Simulation summary

formula	space group	case	functional	remark	ω<sub>max</sub>(Γ) [cm^-1]	experiment
SC16 GaAs	-	+1.5% (111) biaxial strain	DFT (PBEsol)	doubtful: differences from other cells or methods may come from unequal k-meshes, smearings or other settings; without LO-TO splitting	244	unstrained GaAs (F-43m): highest zone-centre phonon 269 cm⁻¹ (far-infrared ellipsometry)
MgSb<sub>2</sub>O<sub>6</sub>	C2/m, No. 12	-	SevenNet-l3i5 (machine-learned potential)	without LO-TO splitting	744	-
CaMnSi<sub>2</sub>O<sub>6</sub>	R-3, No. 148	-	HSE06 hybrid DFT	without LO-TO splitting	1098	-
ZrPt<sub>2</sub>S<sub>5</sub>Se	P3m1, No. 156	-	HSE06+D3(BJ)	without LO-TO splitting	370	-
BAl<sub>3</sub>Sb<sub>4</sub>	P-4m2, No. 115	-	DFT (PBEsol)	without LO-TO splitting	494	-
W2Cu	P-3m1	-	DFT (PBEsol)	without LO-TO splitting	198	-
CrCu3	Fm-3m	-	r2SCAN meta-GGA	not the ground state; without LO-TO splitting	255	-
ordered CuIn<sub>0.5</sub>Ga<sub>0.5</sub>SeTe	C2, No. 5	+1.5% (001) biaxial strain	r2SCAN meta-GGA	without LO-TO splitting	206	-